We ran DFT (PBEsol) on cubic ZrCu$_3$S$_4$ [#215] (remark: without LO-TO splitting) and found that its ω$_{max}$(Γ) is 409 1/cm.
We ran rVV10 on CH3Cl3Sn [Pnma] (at 3 GPa) (remark: doubtful) and found that its hole effective mass (harmonic mean over directions) is 1.304 m_e.
When cubic ordered SnAs$_{0.75}$P$_{0.25}$ [#221] is calculated with HSE06 hybrid DFT (remark: doubtful: it includes the strain energy of another functional's geometry), the heat of formation is 0.0 eV per atom.
When a 2D form of NbSeTe is calculated with DFT (PBEsol) (remark: doubtful), the work function Φ is 5.1 eV.
When orthorhombic Rb$_2$CsNbO$_4$ [#40] is calculated with DFT-LDA (remark: doubtful: it includes the strain energy of another functional's geometry), the energy difference ΔE with respect to the I$\bar{4}$2m ordered configuration is 22.50 meV/atom.
We ran DFT (PBEsol) on hexagonal Zr$_6$AlGaP [#174] and found that its heat of formation is -0.7 eV per atom.
When rhombohedral ordered Hg$_{0.4}$Mg$_{0.6}$S$_{0.2}$Se$_{0.8}$ [#160] (ε_[0001] = +1.6%, uniaxial) is calculated with HSE06 hybrid DFT, the theoretical band-gap energy is 1.0 eV.
We ran PET-MAD-S 1.6 (machine-learned potential) on monoclinic ordered CdSnAs$_{0.5}$Sb$_{1.5}$ [#5] ((100) plane strained biaxially by -0.75%) and found that its cell volume per atom is 33 A^3/atom.
We ran PET-MAD-S 1.6 (machine-learned potential) on Au2Cu [Cmcm] (+1% biaxial strain in the (001) plane) and found that its cell volume per atom is 16 A^3/atom.
When monoclinic AgC$_5$N$_6$H$_3$ [#14] (ε_[001] = +2.4%, uniaxial) is calculated with DFT (PBEsol), the lowest zone-centre optic mode frequency (negative when imaginary) is 21.82 1/cm, the mean electronic dielectric constant ε$_∞$ is 3.882 and the n$_{avg}$ (long-wavelength limit, mean over directions) is 1.970.
When triclinic Sb$_4$SeO$_7$ [#2] is calculated with HSE06+D3(BJ), the theoretical band-gap energy is 0.7 eV.
When delta′-NbN [#194] is calculated with BLYP, the cell volume per atom is 11 A^3/atom. Measurements on it find a volume of 10.55 Å³/atom (diffraction).
We ran DFT (PBEsol) on tetragonal CrRu$_2$ZnN [#123] (remark: doubtful) and found that its bulk modulus B$_0$ is 244 GPa.
We ran r2SCAN meta-GGA on rhombohedral Ba$_3$Sn$_2$GeF$_{18}$ [#155] and found that its median energy of optical transitions is 14.67 eV.
When MnRhAs [P-62m] (spins up-up-down) is calculated with AM05, the magnetic moment per atom is 0.3 μB/atom.
When Cr2B [Fddd] (+3% uniaxial strain along [100]) is calculated with HSE06 hybrid DFT, the theoretical band-gap energy is 0.0 eV. Experiment gives unstrained Cr2B (Fddd) a band gap of 0 eV (a metal, no gap).
When 3R-InAgO$_2$ (+1.12% shear deformation between [1$\bar{1}$00] and [11$\bar{2}$0]) is calculated with HSE06 hybrid DFT, the theoretical band-gap energy is 1.6 eV. In experiments on unstrained InAgO2 (3-layer polytype, R-3m), the band gap is 2.05 eV (powder, diffuse reflectance).
When rhombohedral NaLi$_2$MoF$_6$ [#148] is calculated with DSH, the highest spin magnetic moment among all atomic sites is 2.681 μB.
We ran r²SCAN+D3(BJ) on monoclinic C$_2$H$_6$Se$_6$ [#14] (under 6 GPa pressure) and found that its cell volume per atom is 14 A^3/atom.
We ran PBEsol+DMFT on tetragonal MnFe$_4$Co$_2$Pd [#131] and found that its largest screened d-shell local moment in the paramagnetic phase is 3.310 μB and its maximum instantaneous local moment of a d shell is 3.538 μB.
We ran DFT-LDA on 1T-WS$_2$ and found that its N(E) within ~0.2 eV of E$_F$ is 0.397 states/eV per atom and its mean magnitude of the group velocity on the Fermi surface is 4.305 10⁵ m/s.
When tetragonal FeCo$_4$Sn$_5$ [#123] is calculated with PET-OMat-S (machine-learned potential) (remark: without LO-TO splitting), the ω$_{max}$(Γ) is 184 1/cm.
We ran GW (G0W0 from PBE) on GaBN2 [Aem2] and found that its theoretical E$_g$ (direct) is 4.570 eV.
When tetragonal V$_2$CoIrSi$_2$ [#115] (ε_[110] = +1%, uniaxial) is calculated with HSE06 hybrid DFT, the lattice parameter a is 3.907 Å, the unit-cell edge length c is 11.12 Å, the theoretical density is 8.010 g/cm³, the ⟨d$_{NN}$⟩ is 2.379 Å, the smallest first-neighbour distance of cobalt is 2.340 Å and the distance from cobalt to the furthest atom in its first coordination sphere is 2.360 Å.